{"formula": "GaAlSb2", "sg": "P3m1", "case": "-1.5% biaxial strain in the (10-10) plane", "xc": "PBEsol", "strain energy per atom [meV per atom]": 4.440, "half-trace of the in-plane stress tensor (compression negative) [GPa]": -1.668}
{"formula": "LaCrGe3", "sg": "P63/mmc", "case": "+3% biaxial strain in the (10-10) plane, other dimensions held", "xc": "PBEsol", "average DOS within approximately ±0.2 eV of the Fermi level [states/eV per atom]": 0.432, "spin polarisation in the vicinity of the Fermi level [%]": -37.26, "largest on-site spin moment [μB]": 1.483, "strain energy per atom [meV per atom]": 23.23, "half-trace of the in-plane stress tensor (compression negative) [GPa]": 6.402, "experiment": "unstrained LaCrGe3 (hexagonal BaNiO3-type, P63/mmc): ordered moment = 1.22 μB (for Cr, neutron diffraction)"}
{"formula": "YGaN2", "sg": "R-3m", "xc": "PET-OMat-S (machine-learned potential)", "ΔEf [eV atom⁻¹]": -0.82}
{"formula": "Sn2CS", "sg": "P63/mmc", "xc": "PET-OMAD-S (machine-learned potential)", "bulk elastic modulus [GPa]": 91}
{"formula": "tetragonal zirconium dioxide", "case": "-0.5% uniaxial strain along [001]", "xc": "PW91", "calculated Eg [eV]": 3.87, "experiment": "unstrained ZrO2 (tetragonal, P42/nmc): band gap = 5.8 eV"}
{"formula": "TaCo3", "sg": "R-3m", "case": "at 5 GPa", "xc": "PBE", "average DOS within approximately ±0.4 eV of the Fermi level [states/eV per atom]": 1.006}
{"formula": "antifluorite magnesium plumbide", "xc": "PBE+D3(BJ)", "remark": "doubtful", "average DOS within approximately ±0.2 eV of the Fermi level [states/eV per atom]": 0.094}
{"formula": "MnP2GeTe6", "case": "sheet", "xc": "PBE", "workfunction [eV]": 4.30}